DFT results

Crystal	Symmetry	System	Method	Remark	Result	experimental value
La1 Si1 Zr1	P4/nmm, no. 129	(100)-oriented surface, t$_{film}$ = 6.4 Å	AM05	doubtful: it includes the strain energy of another functional's geometry	surface energy per unit area 1.49 J/m2	-
Ge1 Ti5	Cmmm, no. 65	(010)-oriented surface, t$_{film}$ = 6.4 Å	hybrid DFT (HSE06)	-	vacuum work function 4.48 eV	-
Ca2Ni3GaSi4	P-4m2	-	OFR2	-	density of states within about 0.4 eV of the Fermi energy 0.402 states/eV per atom	-
Pd1 Se6 W1 Zr1	-	neutral tungsten on the selenium site (site 6 of 6) in a sheet, 27-atom host supercell, chemical potentials taken from the elemental phases	DFT (PBEsol)	-	defect formation enthalpy ΔH$_f$ 3.97 eV	-
Mg1 S3 Se1 Zn3	P3m1, no. 156	(11$\bar{2}$0)-oriented surface, t$_{film}$ = 7.8 Å	DFT (r2SCAN)	-	electron affinity 3.20 eV	-
Ca3 Sr1 Zn1	Cm, no. 8	(010)-oriented surface, t$_{film}$ = 4.1 Å	DFT (r2SCAN)	-	surface energy per unit area 0.53 J/m2	-
Cu4 Si4 Y3	C2/m, no. 12	-	AM05	-	density of states within about 0.4 eV of the Fermi energy 0.245 states/eV per atom	-
As2 Cs1 K1 Zn2	P$\bar{3}$m1, no. 164	(11$\bar{2}$0)-oriented surface, t$_{film}$ = 10.5 Å	hybrid DFT (HSE06)	-	valence band maximum below the vacuum level 3.89 eV	-
Ag1 Cd2 Ga1 Se4	Cm, no. 8	(010)-oriented surface, t$_{film}$ = 6.3 Å	HSE03	-	theoretical minimum direct band gap 2.041 eV	bulk Ag1 Cd2 Ga1 Se4 (Pmn21): band gap 1.7 eV (293 K, optical absorption edge)
In5AlP6	Pm	-	PBEsol+D3(BJ)	-	theoretical bandgap energy 0.83 eV	-
Al2 Sc1 Y1	P4/mmm, no. 123	-	hybrid DFT (HSE06)	-	density of states within about 0.4 eV of the Fermi energy 0.317 states/eV per atom; ΔH$_{mix}$ relative to YAl (Pm$\bar{3}$m) and ScAl (Pm$\bar{3}$m) 36.29 meV per atom	-
S10 Sn3 V2	C2/m, no. 12	atomically thin sheet, 1 ML	r2SCAN+D3(BJ)	-	average nearest-neighbor distance 2.447 angstrom; vertical distance between the top and bottom atoms 2.997 angstrom; a 3.515 angstrom; cell parameter along the b axis 30.62 angstrom	-
NbSn3S8	P3m1	I substituting for S (site 3 of 8), 1 in 24	rVV10	-	density of states within about 0.4 eV of the Fermi energy 0.333 states/eV per atom	-
As5 B1 Ga2 In2	I$\bar{4}$m2, no. 119	(100)-oriented surface, t$_{film}$ = 7.9 Å	PET-MAD-S 1.6+D3(BJ) (machine-learned potential)	-	surface energy per unit area 0.69 J/m2	-
Ag3 Rb1 Te2	P$\bar{3}$m1, no. 164	-	DD-RSH-CAM	-	theoretical max. energy gap near E$_F$ 3.336 eV; theoretical HOMO-LUMO energy gap ΔE$_{HL}$ 3.336 eV	-
monoclinic WP$_2$	-	-	PET-OMat-S (machine-learned potential)	-	atomic volume 14.9 Å^3/atom	volume 14.60 Å³/atom (diffraction)
In1 Ti2 W1	P4/mmm, no. 123	neutral tungsten on the titanium site, 32-atom simulation cell	r2SCAN+SOC	-	density of states within about 0.4 eV of the Fermi energy 0.583 states/eV per atom	-
Ga3Al5P5As3	Cm	neutral Ga vacancy (site 3 of 3), 32-atom cell	DFT (r2SCAN)	-	theoretical max. energy gap near E$_F$ 1.222 eV; theoretical HOMO-LUMO energy gap ΔE$_{HL}$ 0.000 eV	-
K3Cu2F7	I4/mmm	-	PBEsol+DMFT	-	maximum PM-phase persistent d-shell moment 0.957 Bohr magnetons; maximum equal-time d-shell moment 0.979 Bohr magnetons	-
Ti5Si	Cmmm	-	r2SCAN+rVV10	-	ΔH$_f$ -0.30 eV per atom	-
Cl1 S1 V1	C2/m, no. 12	atomically thin sheet, 2 monolayers	HSE12s	doubtful: this k-mesh is coarse for a metal	valence band maximum below the vacuum level 7.08 eV	-
Ag1 Cu5 Pt4	P4/mmm, no. 123	(101)-oriented surface, t$_{film}$ = 10.8 Å	DFT (LDA)	-	vacuum work function 5.10 eV	-
In3 Zr5	Fmmm, no. 69	(110)-oriented surface, t$_{film}$ = 10.2 Å	DFT (r2SCAN)	-	average nearest-neighbor distance 3.050 angstrom; film thickness measured between the outermost atomic centers 7.940 angstrom; smallest interatomic separation 2.999 angstrom	-
Al1 Ga1 Ni8 V2	P$\bar{1}$, no. 2	-	optB88-vdW	-	theoretical bandgap energy 0.00 eV	-